DFT-PBE gives Sn₂HfTiO₆ in Amm2, orthorhombic a calculated direct band gap of 2.207 eV.

HSEsol predicts that rock-salt BaSe in Fm-3m (at 0.5 GPa) has a calculated direct band gap of 2.944 eV. Experiment gives BaSe (NaCl type, Fm-3m) at ambient pressure a smallest direct gap of 3.66 eV (single crystal, 2 K, direct gap at X point).

DFT-PBE predicts that KScHf₂O₆ in P4/mmm, tetragonal has a calculated direct band gap of 2.104 eV.

B3LYP predicts that wurtzite HgTe in P63mc (on the lattice of CdTe) (remark: doubtful: the k-mesh, or the interpolation on it, may be too coarse) has a calculated direct band gap of 0.494 eV. As measured, unstrained HgTe (zincblende, F-43m) has a band gap of 0.0 eV (298 K, zero-gap, direct).

hybrid DFT (HSE06) gives hafnium silicate in C2/m, monoclinic a calculated direct band gap of 5.931 eV.

HSE06@PBE gives Hf₂ZrS₆ in P3̄m1, trigonal (ε = +1.5% along [11̄00], all other strain components zero) a calculated direct band gap of 2.519 eV.

DFT (r2SCAN) gives wurtzite InP in P63mc (+3% uniaxial strain along [0001]) a calculated direct band gap of 0.838 eV. Measurements on InP (P63mc) find a band gap of 1.42 eV (nanostructure, 300 K, photoluminescence).

hybrid DFT (HSE06) predicts that CaHf₂O₅ in Cmcm, orthorhombic has a calculated direct band gap of 6.461 eV.

HSE06@PBE predicts that h-boron nitride (-0.8% uniaxial deformation along [112̄0]) has a calculated direct band gap of 4.858 eV. Experiment gives BN (hexagonal (layered), P63/mmc) a smallest direct gap of 6.42 eV (film, 300 K, photocurrent excitation spectroscopy).

hybrid DFT (HSE06) gives Pb2HfSnO6 in P4/mmm a calculated direct band gap of 3.600 eV.

r2SCAN+rVV10 gives Ga₂SeS in P6̄m2, hexagonal (under 3 GPa) a calculated direct band gap of 1.723 eV.

WC predicts that K₂TaNbO₆ in Fm3̄m, cubic has a calculated direct band gap of 1.793 eV.

DFT-PBE gives carbon dioxide in Fd3̄m, cubic a calculated direct band gap of 3.761 eV.

r2SCAN+rVV10 gives WMo₃Te₈ in Pmm2, orthorhombic a calculated direct band gap of 0.995 eV.

WC gives rhombohedral aluminum carbide in R3̄m, rhombohedral (under biaxial strain of -1.5% in the (0001) plane) a calculated direct band gap of 1.922 eV.

DFT-PBEsol predicts that Al₆P₅As in P3m1, trigonal has a calculated direct band gap of 2.122 eV.

MS2 gives cubic SZO a calculated direct band gap of 3.985 eV.

HSE06@PBE gives Ge₂SiN₄ in Imma, orthorhombic (under biaxial strain of -3% in the (001) plane) a calculated direct band gap of 3.592 eV.

DFT-PBEsol gives Ga₄Al₂P₅As in Cm, monoclinic (+2% (001) biaxial strain, out-of-plane dimension fixed) a calculated direct band gap of 1.150 eV.

revPBE gives cubic perovskite rubidium lead trichloride (under 2 GPa) a calculated direct band gap of 1.890 eV.

GW (G₀W₀@PBE) gives orthorhombic calcium chloride in Pnnm, orthorhombic a calculated direct band gap of 8.572 eV. Experimentally, CaCl2 (Pnnm) has a band gap of 10.5 eV (single crystal, XPS and quantum yield).

HSE06@PBE gives AlBN₂ in Pmc2₁, orthorhombic (+2% uniaxial deformation along [100]) a calculated direct band gap of 5.904 eV.

TPSS gives alpha-quartz silica a calculated direct band gap of 6.444 eV. As measured, SiO2 (P42/mnm) has an optical gap of 8.75 eV (single crystal, 290 K, optical absorption threshold).

PBE0@PBE gives Rb₃K₃Au₂O₂ in P4̄m2, tetragonal a calculated direct band gap of 2.255 eV.